Computed values

HSE06 hybrid DFT run on double perovskite Cs2NaTbCl6 (remark: 4f levels left out) finished: theoretical minimum direct energy gap = 6.55 eV
HSE06 hybrid DFT run on Bi3AsTe6 (R3m) finished: theoretical minimum direct energy gap = 0.65 eV
HSE06 hybrid DFT run on As16S17 (P1) finished: theoretical minimum direct energy gap = 2.32 eV
HSE06 hybrid DFT run on BaSiTeO6 (P312) finished: theoretical minimum direct energy gap = 5.65 eV, theoretical SOC-corrected band gap = 5.44 eV, ρ = 5.17 g/cc, E_compound − E_competing phases = 24 meV/atom
HSE06 hybrid DFT run on LaY3S6 (P21/m) finished: theoretical minimum direct energy gap = 1.84 eV
HSE06 hybrid DFT run on defect chalcopyrite HgIn2Te4 (I-4) finished: theoretical minimum direct energy gap = 1.29 eV [lab value: band gap 0.86 eV]
HSE06 hybrid DFT run on Hg4GeS6 (Cc) finished: theoretical minimum direct energy gap = 1.15 eV
r2SCANh run on CaLa2SnO6 (R-3) finished: theoretical minimum direct energy gap = 6.10 eV, theoretical SOC-corrected band gap = 5.76 eV, ρ = 6.15 g/cc, E_compound − E_competing phases = 33 meV/atom